According to GGA-PBE, ferroelectric LiNbO3 [R3c] (-1.5% uniaxial strain along [11-20], other dimensions held) has a lowest ω$_{opt}$(Γ) (< 0 if imaginary) of 145.6 cm-1.
At the RPBE level, hcp Li [P63/mmc] (+1.8% shear strain between [11-20] and [1-100]) (remark: without LO-TO splitting) shows a highest phonon wavenumber at q = 0 (without LO–TO splitting) of 322 cm-1.
According to PBE+D3(BJ), WZrS$_{2}$Te$_{2}$ [No. 6] has a shortest Zr–neighbor distance in the first coordination shell of 2.477 Å and a distance from zirconium to the furthest atom in its first coordination sphere of 2.527 Å.
At the PET-OMAD-S (machine-learned potential) level, Na$_{4}$CuTl$_{3}$ [No. 115] shows a lowest ω$_{opt}$(Γ) (< 0 if imaginary) of 33.26 cm-1.
At the LDA level, a 2D slab of MoReS$_{3}$Se (+0.75% uniaxial strain along a shortest lattice vector) (remark: doubtful) shows a work function Φ of 4.56 eV.
At the GGA-PBEsol level, Li4BaSe2I2 [P4/mmm] shows a directionally averaged hole effective mass (harmonic mean) of 0.715 m_0, a VRH shear modulus G of 9.59 GPa, a polycrystalline Young's modulus (Hill) of 25.31 GPa, a C11 of 45.01 GPa and a C12 of 22.10 GPa.
According to GGA-PBE, wurtzite HgTe [No. 186] has a VRH shear modulus G of 14.56 GPa, a polycrystalline Young's modulus (Hill) of 39.22 GPa, a C33 of 68.08 GPa, a C44 of 11.47 GPa, an isotropic aggregate V$_{S}$ of 1.377 km s⁻¹ and a θ$_{D}$ from the mean sound velocity of 140.2 K. Experiment gives HgTe (F-43m) a shear modulus of 14.6 GPa (290 K, Hill average from single-crystal stiffnesses) and a Young's modulus of 39.4 GPa (290 K, Hill average from single-crystal stiffnesses). Experiment gives HgTe (sphalerite, F-43m) a Debye temperature of 142 K (0 K).
According to rigid-ion Morse (force field), ordered Ge$_{0.25}$Si$_{0.75}$O$_{2}$ [No. 65] (+1.5% biaxial strain in the (001) plane) has an elastic strain energy of 4.863 meV atom⁻¹ and an average in-plane normal stress (+ tensile, − compressive) of 5.772 GPa.
At the optB88-vdW level, WSTe [R3m] shows a volume of 22.1 A^3/atom.
According to GGA-PBEsol, HfMo$_{2}$N$_{3}$ [No. 194] (+2% biaxial strain in the (11-20) plane) has a calculated energy band gap of 0.00 eV.
According to GGA-PBE, LaHF [No. 216] (at 12 GPa) has a volume of 14.3 A^3/atom.
According to GGA-PBE, Nd2Cr17B3 [R-3m] has a unit-cell edge length a of 8.918 Å and a unit-cell parameter c of 12.61 Å.
At the MACE-MPA-0 (machine-learned potential) level, ordered AlP$_{0.5}$Sb$_{0.5}$ [No. 160] (+0.5% biaxial strain in the (0001) plane) shows an elastic strain energy of 0.502 meV atom⁻¹ and an average in-plane normal stress (+ tensile, − compressive) of 0.649 GPa.
At the HSE06@PBE level, CsSn$_{2}$Br$_{5}$ [No. 140] shows a calculated minimum direct band gap of 3.426 eV. In experiments on it, the band gap is 3.3 eV (powder, diffuse reflectance).
According to PET-OMat-S (machine-learned potential), CuAc$_{4}$HgGe$_{2}$ [No. 166] has a lowest ω$_{opt}$(Γ) (< 0 if imaginary) of 37.79 cm-1.
According to r²SCAN, Ga$_{2}$ScInN$_{4}$ [No. 10] has a mean Ga-site bond distance (CN = 6) of 2.154 Å.
At the r²SCAN+rVV10 level, NbTiSe$_{3}$Te [No. 156] (+1.5% biaxial strain in the (0001) plane) shows an elastic strain energy of 5.176 meV atom⁻¹ and an average in-plane normal stress (+ tensile, − compressive) of 2.340 GPa.
According to LAK, Hf$_{2}$V$_{3}$N$_{5}$ [No. 166] (+1.6% biaxial strain in the (0001) plane) has a calculated energy band gap of 0.00 eV.
At the GGA-PBEsol level, ordered Sn$_{0.5}$Ge$_{0.5}$ [No. 216] shows a volume of 28.5 A^3/atom.
At the optB88-vdW level, GeSSe [No. 156] (remark: doubtful: so small a gap may close between the k-points) shows a calculated energy band gap of 0.05 eV.
According to GGA-PBE, NaLiNi$_{2}$O$_{4}$ [No. 12] (-2% biaxial strain in the (001) plane) has a volume of 9.3 A^3/atom.
According to HSE06+D3(BJ), Cu$_{2}$O [No. 224] has a calculated energy band gap of 2.11 eV. In the lab, Cu2O (Pn-3m) shows a band gap of 2.17 eV.
According to r²SCAN, Hf$_{6}$ZrN$_{7}$ [No. 12] (+2.4% biaxial strain in the (001) plane) has a calculated energy band gap of 0.00 eV.
At the r²SCAN level, SnWO$_{5}$ [No. 107] (on the lattice of TiWO5) (remark: doubtful) shows a directionally averaged hole effective mass (harmonic mean) of 1.404 m_0.